rVV10 gives a sheet of CrGaSe3 [Cmc21] (2 layers) a calculated band gap E_g of 0.7 eV. HSE12s gives the In_Pd defect (next to 2 Ga, 8 Pd and 2 Zr) in ZrPd6Ga [P4/mmm] (site fraction 1/24) an electronic DOS in a window of about ±0.4 eV centered on the Fermi energy of 0.158 states/eV per atom. r2SCAN meta-GGA predicts that Sc3SiSe2 [C2/c] has a min. internuclear distance of 2.658 Å. r2SCAN+rVV10 gives the Vac_O⁰ defect (4-fold site) in SrTa2Nb2O6 [P4/mmm] (33-atom simulation cell) an electronic DOS in a window of about ±0.4 eV centered on the Fermi energy of 0.305 states/eV per atom. r2SCAN+D3(BJ) predicts that In3S4 [C2/m] has an atomic volume of 22 Å³/atom. In the lab, In3S4 (Fd-3m) shows a volume of 22.02 Å³/atom (diffraction). r2SCAN meta-GGA gives the Pb_Cu defect in CuCdAlTe3 [Cm] (site fraction 1/6) (remark: doubtful) a substitutional energy of 1.5 eV. HSE06 hybrid DFT predicts that a MgNbRuAl(110) slab [F-43m] (thickness t = 17.7 Å) has a calculated band gap E_g of 0.0 eV. r2SCAN meta-GGA gives Pd9GaSn2 [I4mm] a lattice parameter along the a axis of 4.028 Å and a c of 23.03 Å. r2SCAN meta-GGA predicts that Sr6Se2Te3S [Cm] (remark: doubtful) has an average electron effective mass of 0.38 m₀. HSE06 hybrid DFT gives the Vac_Sr⁰ defect (next to 6 Ca and 8 Sr) in Sr3Ca4 [I4/mmm] (in the calcium-rich limit, using a cell of 35 atoms) (remark: doubtful: it includes the strain energy of another functional's geometry) an E_f of 0.9 eV. r2SCAN meta-GGA predicts that tetragonal gadolinium molybdate has a maximum local spin moment of 6.751 μ_B. DFT (PBEsol) predicts that TaW5 [C2/m] (remark: without LO-TO splitting) has a highest phonon wavenumber at q = 0 (without LO–TO splitting) of 218 cm-1. r2SCAN+rVV10 gives the Mn_Co defect in Co2HfSi2 [I4/mmm] (site fraction 1/10) an electronic DOS in a window of about ±0.4 eV centered on the Fermi energy of 0.497 states/eV per atom. SCAN predicts that C40 tungsten silicide has an atomic volume of 13 Å³/atom. When WSi2 (I4/mmm) is measured, the volume is 13.48 Å³/atom (diffraction). HSE06 hybrid DFT predicts that Nb substituting for V in Ti3VC2P2 [P3m1] (1 in 4) has an electronic DOS in a window of about ±0.4 eV centered on the Fermi energy of 0.324 states/eV per atom. r2SCAN meta-GGA predicts that the (100) surface of WRh3 [I4/mmm] (5.7 Å film) has a mean distance to the closest neighbouring atom of 2.587 Å, a vertical distance between the film's topmost and bottommost nuclei of 3.945 Å and a min. internuclear distance of 2.524 Å. HSE06+D3(BJ) predicts that NbWS3Se [Pm] has an electronic DOS in a window of about ±0.2 eV centered on the Fermi energy of 0.296 states/eV per atom. SevenNet-0 (machine-learned potential) gives CaLa2RhS5O [P1] a Hill shear modulus of 19.92 GPa, a VRH Young's modulus of 53.72 GPa, a frequency of the highest optical mode at Γ in the computed cell of 402.0 cm-1, a VRH Poisson's ratio of 0.348, a longitudinal wave velocity of the polycrystalline aggregate of 4.294 km s⁻¹ and a polycrystalline shear wave velocity of 2.073 km s⁻¹. HSEsol gives an ordered Ba0.5Ca0.5O(010) slab [Pnma] (thickness t = 5.5 Å) a calculated band gap E_g of 2.5 eV. DFT (PBEsol) gives LiGaPb2O6 [P-31m] (remark: without LO-TO splitting) a highest phonon wavenumber at q = 0 (without LO–TO splitting) of 660 cm-1. SevenNet-0 (machine-learned potential) predicts that a NbV2C2(11-20) slab [R-3m] (thickness t = 10.5 Å) has a γ_surf of 2.8 J/m2. r2SCAN0 predicts that Mg2ZrO4 [I4_1/amd] has a calculated largest energy gap near the Fermi level of 7.344 eV and a calculated highest occupied to lowest unoccupied eigenvalue gap of 7.344 eV. r2SCAN+SOC gives Ta substituting for Ti in Ti4CrGa3 [I4/mmm] (1 in 16) an electronic DOS in a window of about ±0.4 eV centered on the Fermi energy of 0.641 states/eV per atom. DFT (PBEsol) predicts that ordered Hg0.2Zn0.8Te [Imm2] has an atomic volume of 29 Å³/atom. DFT-LDA gives the Ga_P⁰ defect (site 1 of 3) in ordered GaP0.75As0.25 [Cc] (32-atom simulation cell) a calculated highest occupied to lowest unoccupied eigenvalue gap of 0.000 eV. r2SCAN meta-GGA predicts that Hf substituting for Ta (site 1 of 2) in Ta2WMoC4 [P3m1] (1 in 8) has an electronic DOS in a window of about ±0.4 eV centered on the Fermi energy of 0.476 states/eV per atom. r2SCAN meta-GGA predicts that an IrGe4(001) slab [Ccce] (thickness t = 5.7 Å) has a mean distance to the closest neighbouring atom of 2.429 Å, a vertical distance between the film's topmost and bottommost nuclei of 3.954 Å and a min. internuclear distance of 2.417 Å. DFT (PBEsol) gives a magnesium orthogermanate(001) slab [Fddd] (thickness t = 5.4 Å) an EA of 3.7 eV. DFT (PBEsol) gives the (100) surface of Na2LiPSe4 [I-4] (3.6 Å film) a calculated band gap E_g of 2.1 eV. WC gives a La2Sb(100) slab [I4/mmm] (thickness t = 9.1 Å) a γ_surf of 1.0 J/m2. r2SCAN meta-GGA gives a neutral Sb vacancy in YPb2SbO6 [C2/m] (40-atom cell, from the pure elements) (remark: doubtful) an E_f of 10.9 eV. r2SCAN+SOC gives the Vac_Sc⁰ defect in ScRhCu2 [P4/mmm] (vs. pure elements, 32 atoms/cell) (remark: doubtful: it includes the strain energy of another functional's geometry) an E_f of 3.3 eV.